## Au6Pd2Sn3Sb (space group Pmm2), on the lattice of Ni6Pd2Sn3Sb
DFT-r2SCAN results
theoretical energy band gap: 0.00 eV

## Pb3Nb2O8 (space group R-3m)
PBEsol0 results
theoretical energy band gap: 4.77 eV
experimental value: Pb3Nb2O8 (phase not stated): band gap 2.72 eV

## FeMnCo2Pd8 (space group P-31m)
DFT-HSE06 results
theoretical energy band gap: 0.00 eV

## C4F6 (space group R-3m), at 1.5 GPa
TASK results
theoretical energy band gap: 7.02 eV

## manganese aluminum boride MAB phase, -1.2% biaxial strain in the (100) plane
DFT-r2SCAN results
theoretical energy band gap: 0.00 eV
experimental value: unstrained Mn2AlB2 (Cmmm): band gap 0 eV (metallic, no gap)

## Cu3Bi (space group Pmmn)
DFT-HSE06 results
theoretical energy band gap: 0.00 eV

## BiN2F5 (space group Immm), +3% biaxial strain in the (100) plane
DFT-r2SCAN results
theoretical energy band gap: 3.20 eV

## delta-SnAu (space group P63/mmc)
HSE12 results
theoretical energy band gap: 0.00 eV
experimental value: band gap 0 eV (B8_1, a metal, no gap)